DFT results

Y4C5 (yttrium carbide) (Pbam) by r2SCAN+rVV10 -> volume 16.0 Å³/atom
RbNi2F6 (rubidium nickel fluoride) (Fd-3m) by r2SCAN -> volume 14.0 Å³/atom
ZnMn2S4 (zinc manganese sulfide) (Fd-3m) by r2SCAN -> volume 18.5 Å³/atom
BaPbO3 (barium lead oxide) (Pnma) by r2SCAN+rVV10 -> volume 17.2 Å³/atom; vs expt.: BaPbO3 (C2/m): volume = 15.47 Å³/atom (diffraction)
TaNb6Ga (Pm-3) by r2SCAN -> volume 17.8 Å³/atom
SnTeS (P21/c) by r2SCAN+rVV10 -> volume 33.1 Å³/atom
Rb2KYF6 (rubidium potassium yttrium fluoride) (P21/c) by HSE06 -> volume 20.2 Å³/atom
Tl2PbSiTe4 (I-42m) by r2SCAN+rVV10 -> volume 33.1 Å³/atom
Cd3Ga2Te6 (cadmium gallium telluride) (C2) by r2SCAN+rVV10 -> volume 32.9 Å³/atom
Y2Pt3In5 intermetallic (Cmc21) by r2SCAN -> volume 21.5 Å³/atom
NbMn2Ni9 intermetallic (P4/mmm) by r2SCAN -> volume 11.5 Å³/atom
TiNbC2 (titanium niobium carbide) (R-3m) by r2SCAN -> volume 10.7 Å³/atom